Simulation summary

PtS2Se2Ti (C2/m) / MACE-MPA-0 (machine-learned potential) (remark: doubtful: it includes the strain energy of another functional's geometry) / ΔHf: -0.7 eV/atom
Al4IrNiRu2 (Pmm2) / DFT (PBEsol) / ΔHf: -0.8 eV/atom
YGa3N4 (Cmmm) / DFT (PBE) / ΔHf: -0.3 eV/atom
ε-triiron nitride / SevenNet-l3i5 (machine-learned potential) / ΔHf: -0.2 eV/atom
SSe3W2 (P-3m1) / PBE+D3(BJ) / ΔHf: -0.6 eV/atom
O5TiW (Pmc21) / r2SCAN meta-GGA (remark: doubtful: it includes the strain energy of another functional's geometry) / ΔHf: -2.6 eV/atom
WMoSb2I2 (P-6m2) / DFT-LDA / ΔHf: 0.3 eV/atom
Al2B6Mn (R-3m) / DFT (PBEsol) / ΔHf: -0.1 eV/atom
LuMn6Pb6 (P6/mmm) / DFT (PBE) / ΔHf: 0.3 eV/atom
cubic potassium tantalate, started as R3c / DFT (PBEsol) / ΔHf: -2.7 eV/atom [experiment: formation enthalpy = -1408 kJ/mol, or -2.919 eV/atom (perovskite, powder, calorimetry)]
PtS4Sn (P2/m) / rev-vdW-DF2 (remark: doubtful: it includes the strain energy of another functional's geometry) / ΔHf: -0.5 eV/atom
In3Sb (Pm-3m) / DFT-LDA / ΔHf: 0.0 eV/atom
AgAl2F8K (Cmmm) / DFT (PBEsol) / ΔHf: -3.0 eV/atom
Au5BrCl4 (I4/mmm) / DFT (PBEsol) / ΔHf: 0.2 eV/atom
Ga2AlP3 (P3m1) / PET-MAD-S 1.6 (machine-learned potential) / ΔHf: -0.6 eV/atom
CoRh (P3m1) / r2SCAN meta-GGA (remark: not the ground state; doubtful: it includes the strain energy of another functional's geometry) / ΔHf: 0.0 eV/atom
Cd2KO3Rb (R-3m) / DFT (PBE) / ΔHf: -0.8 eV/atom
B4CoFe3 (Pm) / r2SCAN+rVV10 (remark: doubtful: it includes the strain energy of another functional's geometry) / ΔHf: -0.2 eV/atom
CoRuSi4 (R-3m) / DFT (PBE) (remark: doubtful: it includes the strain energy of another functional's geometry) / ΔHf: -0.4 eV/atom
MnTe2Zn (R-3m) / r2SCAN meta-GGA (remark: doubtful: it includes the strain energy of another functional's geometry) / ΔHf: -0.3 eV/atom
AlGaInP3 (C222) / DFT-LDA (remark: doubtful: it includes the strain energy of another functional's geometry) / ΔHf: -0.4 eV/atom
CrN7Ti3Zr3 (Cm) / r2SCAN meta-GGA (remark: doubtful: it includes the strain energy of another functional's geometry) / ΔHf: -1.7 eV/atom
CSi2 (Cm) / PET-MAD-S 1.6 (machine-learned potential) / ΔHf: 0.2 eV/atom
AgAlSn (I4mm) / MACE-MPA-0 (machine-learned potential) / ΔHf: 0.1 eV/atom
CsLaNb2O7 (P4/mmm) / MACE-MPA-0 (machine-learned potential) / ΔHf: -2.9 eV/atom
HfMoS4 (Cm) / r2SCAN+rVV10 (remark: doubtful: it includes the strain energy of another functional's geometry) / ΔHf: -1.2 eV/atom
NaNO3 (sodium nitrate) (R3m) / DFT (PBEsol) / ΔHf: -1.0 eV/atom [experiment: NaNO3 (R-3c): formation enthalpy = -467.9 kJ/mol (298 K)]
Ce2AsO2 (I4/mmm) / SevenNet-0 (machine-learned potential) / ΔHf: -2.7 eV/atom
WS2 (tungsten disulfide) (P42/mnm) / PET-OMAD-S (machine-learned potential) / ΔHf: -0.5 eV/atom [experiment: WS2 (P63/mmc): formation enthalpy = -62 kcal/mol (298 K)]
AlAsGaSb (P3m1) / AM05 / ΔHf: -0.2 eV/atom
SSn3Te2 (P-3m1) / DFT (PBEsol) (remark: doubtful: it includes the strain energy of another functional's geometry) / ΔHf: -0.3 eV/atom
Ge2PbSi (F-43m) / DFT (PBE) / ΔHf: 0.2 eV/atom